DFT results

ordered Ga0.8Al0.2As0.6Sb0.4 (Cm) by SevenNet-l3i5 (machine-learned potential) → volume 26 Å³/atom
AuInSSe (R3m), at 6 GPa by PET-MAD-S 1.6 (machine-learned potential) → volume 20 Å³/atom
CuMgSe2 (R3m), +1% uniaxial strain along [0001] by RPBE → volume 26 Å³/atom
Ti8C5 (R-3m), -1% biaxial strain in the (11-20) plane by PET-OMat-S (machine-learned potential) → volume 12 Å³/atom
ordered Sn0.25Si0.25Ge0.5 (R3m), +0.8% biaxial strain in the (0001) plane by GGA-PBE → volume 26 Å³/atom
GePd2 (P63/mmc), at 4.5 GPa by r²SCAN → volume 15 Å³/atom
Cr3MoO12 (P4mm) by GGA-PBE → volume 15 Å³/atom
CdSnO3 (R32) by PBE+D3 → volume 13 Å³/atom
h-magnesia by PET-OMAD-S (machine-learned potential) → volume 11 Å³/atom; vs experiment: MgO (Fm-3m): volume = 9.34 Å³/atom (296 K, diffraction)
RuCo2PdSi8 (Pmmm), at 4 GPa by r²SCAN → volume 14 Å³/atom
Co2NiRuSi8 (C2/m), +2% biaxial strain in the (100) plane by r²SCAN → volume 13 Å³/atom
calcium hydride bromide (P4/nmm) by r²SCAN+D3(BJ) → volume 19 Å³/atom; vs experiment: volume = 19.62 Å³/atom (diffraction)
Si7C4Ge3 (R3m), -1.5% biaxial strain in the (0001) plane by PET-MAD-S 1.6 (machine-learned potential) → volume 14 Å³/atom
AlGa3N3P (P3m1), -0.75% biaxial strain in the (0001) plane by PET-MAD-S 1.6 (machine-learned potential) → volume 13 Å³/atom
ordered Cs0.8K0.2F (C2/m) by GGA-PBE → volume 27 Å³/atom
Pb4S3Se2Sn (I4mm) by PET-OMat-S (machine-learned potential) → volume 28 Å³/atom
rock-salt silver(I) bromide, +0.5% biaxial strain in the (111) plane by PW91 → volume 25 Å³/atom; vs experiment: unstrained AgBr (Fm-3m): volume = 24.04 Å³/atom (diffraction)
MoN2Ti (P-3m1) by PET-OMat-S (machine-learned potential) → volume 10 Å³/atom
zinc-blende tungsten mononitride, at 8 GPa by SevenNet-0 (machine-learned potential) → volume 12 Å³/atom; vs experiment: WN (P-6m2) at ambient pressure: volume = 10.23 Å³/atom (diffraction)
BInN2 (R3m), at 4 GPa by GGA-PBE → volume 11 Å³/atom
WC-type molybdenum mononitride by GGA-PBE → volume 10 Å³/atom; vs experiment: MoN (P63mc): volume = 10.01 Å³/atom (diffraction)
zinc phosphide (Pn-3m) by PET-OMat-S (machine-learned potential) → volume 19 Å³/atom; vs experiment: Zn3P2 (P42/nmc): volume = 18.59 Å³/atom (diffraction)
iron monosilicide (Pm-3m) by PET-OMat-S (machine-learned potential) → volume 10 Å³/atom
Al3IrNiPt (P4mm) by GGA-PBEsol → volume 13 Å³/atom
CaSrSn2O6 (P4/mmm) by GGA-PBEsol → volume 13 Å³/atom
Mg2Cd2ZnHgTe6 (C2), -1% biaxial strain in the (100) plane by DFT-LDA → volume 31 Å³/atom
Fe2OS (P-6m2), at 10 GPa by GGA-PBEsol → volume 10 Å³/atom
La2O10PdTi3 (I-4m2) by GGA-PBEsol → volume 12 Å³/atom
NbSTe (R3m) by DFT-LDA → volume 21 Å³/atom
Co6PbY12 (Im-3) by GGA-PBE → volume 24 Å³/atom
MgMnF4 (Cmmm) by RPBE → volume 13 Å³/atom
InGa4P4Sb (R3m), -0.5% uniaxial strain along [0001] by DFT-LDA → volume 22 Å³/atom